Simulation summary

With GGA-PBEsol, we obtain for KLiTe [No. 129] (+3% biaxial strain parallel to (001), zero out-of-plane strain) an elastic strain energy of 7.222 meV per atom and a ⟨σ∥⟩ (tension positive) of 1.306 GPa. With HSEsol, we obtain for PbSb2Te4 [No. 166] a calculated minimum direct band gap of 0.389 eV. Calculations on Ti8CN3 [No. 21] with LDA yield a DOS near EF (about ±0.4 eV) of 0.504 states/eV per atom. With HSE, we obtain for SnSi4Ge5 [Cm] a calculated electronic band gap of 0.9 eV. With MACE-MPA-0+D3(BJ) (machine-learned potential), we obtain for perovskite barium stannate (input space group Pmmm, No. 47) a Hill shear modulus of 87.54 GPa, an isotropic Young's modulus in the Voigt–Reuss–Hill (VRH) scheme of 217.4 GPa, an elastic stiffness constant C11 of 264.3 GPa, an elastic stiffness constant C12 of 78.50 GPa, an elastic stiffness constant C44 of 84.14 GPa and a total energy with respect to the Pm-3m structure of 0.00 meV per atom. Experimentally, BaSnO3 (Pm-3m) has a shear modulus of 99.9 GPa (polycrystal, 95% dense, ultrasonic pulse-echo) and a Young's modulus of 244 GPa (powder, ultrasonic pulse-echo). Calculations on TaSiC2 [No. 160] with LDA yield a DOS near EF (about ±0.2 eV) of 0.390 states/eV per atom and an average Fermi velocity of 3.720 10⁵ m/s. With GGA-PBEsol, we obtain for Cu3In5 [No. 6] (-0.5% equibiaxial strain in (001)) a DOS near EF (about ±0.2 eV) of 0.350 states/eV per atom, an elastic strain energy of 0.414 meV per atom and a ⟨σ∥⟩ (tension positive) of -0.487 GPa. Calculations on CuGe4Se2Te3 [No. 8] with GGA-PBEsol yield a D_calc of 6.550 g/cm³, an average nearest-neighbor distance ⟨dNN⟩ of 2.729 Å, a lattice constant a of 7.008 Å, a b lattice parameter of 3.963 Å, a lattice constant c of 16.60 Å and a lattice angle β of the conventional cell of 100.3 deg. Calculations on BaMnF4 [Cmc21] (no spin) with r²SCAN yield a lattice constant a of 4.101 Å, a b lattice parameter of 14.32 Å, a lattice constant c of 5.790 Å, a D_calc of 5.241 g/cm³ and an average nearest-neighbor distance ⟨dNN⟩ of 2.079 Å. In the lab, BaMnF4 (Cmc21) shows a = 4.22 Å (on the paper's own axes) and a density of 4.59 g/cm³. Calculations on HfTaNb2Si4 [No. 47] with GGA-PBE yield a distance from Si to its farthest first-shell neighbor of 3.056 Å. Calculations on CrMnB8 [No. 10] with GGA-PBE yield a DOS near EF (about ±0.2 eV) of 0.177 states/eV per atom, a spin polarization near EF of 32.10 % and a maximum local spin moment of 0.647 Bohr magnetons. Calculations on MgZn3O4 [No. 215] with PET-MAD-S 1.6+D3(BJ) (machine-learned potential) yield a volume per atom of 12 Å³ per atom. With PET-OMAD-S (machine-learned potential), we obtain for Pb4S3Se [Pm] (remark: doubtful) a Hill shear modulus of 24.61 GPa, an isotropic Young's modulus in the Voigt–Reuss–Hill (VRH) scheme of 63.96 GPa, an isotropic Poisson ratio (VRH) of 0.300, a longitudinal sound speed in the polycrystalline material of 3.302 km s⁻¹, a transverse elastic wave velocity in the polycrystal of 1.766 km s⁻¹ and a Debye temperature from elastic wave velocities of 197.2 K. With r²SCAN, we obtain for MoAl2 [No. 123] a DOS near EF (about ±0.2 eV) of 0.459 states/eV per atom and an average Fermi velocity of 4.435 10⁵ m/s. Calculations on Pb2TiHfO6 [No. 107] with GGA-PBEsol yield a lowest zone-center optical phonon frequency (negative if imaginary) of -34.05 cm-1, a ⟨ε∞⟩ of 6.908, a long-wavelength refractive index n∞ averaged over polarisation directions of 2.628 and a linear birefringence (e-ray index minus o-ray index) of -0.055. With EAM (force field), we obtain for copper [No. 225] a bulk modulus B of 138 GPa. In experiments on Cu (Fm-3m), the bulk modulus is 140 GPa (cold-drawn). With HSE, we obtain for hafnium titanate [No. 173] a calculated electronic band gap of 5.8 eV. Measurements on HfTiO4 (orthorhombic, Pbcn) find an optical gap of 3.42 eV (film, annealed, indirect allowed transition, XPS Hf:Ti 0.38:0.62, optical absorption). Calculations on Ru4BiP [P4mm] with LAK yield a DOS near EF (about ±0.2 eV) of 0.879 states/eV per atom. Calculations on Hf3TiN4 [No. 12] with GGA-PBE yield a distance from hafnium to the closest atom in its first coordination shell of 2.212 Å and a distance from Hf to its farthest first-shell neighbor of 2.298 Å. With GFN1-xTB (tight binding), we obtain for SnGe [No. 194] a total energy with respect to the R-3m structure of -219.6 meV per atom. Calculations on InCuO [No. 67] (at a pressure of 10 GPa) with SevenNet-l3i5 (machine-learned potential) yield a volume per atom of 14 Å³ per atom. Calculations on Sc2Zn3Sb4 [P-43m] (at 1 GPa) with GGA-PBE yield a calculated minimum direct band gap of 0.958 eV. Calculations on InLiO [No. 123] (+4.5% equibiaxial strain in (110)) with GGA-PBEsol yield a lowest zone-center optical phonon frequency (negative if imaginary) of 32.63 cm-1. With GLLB-SC, we obtain for half-Heusler HfPtGe [F-43m] an orientationally averaged effective hole mass (harmonic average) of 0.310 mₑ.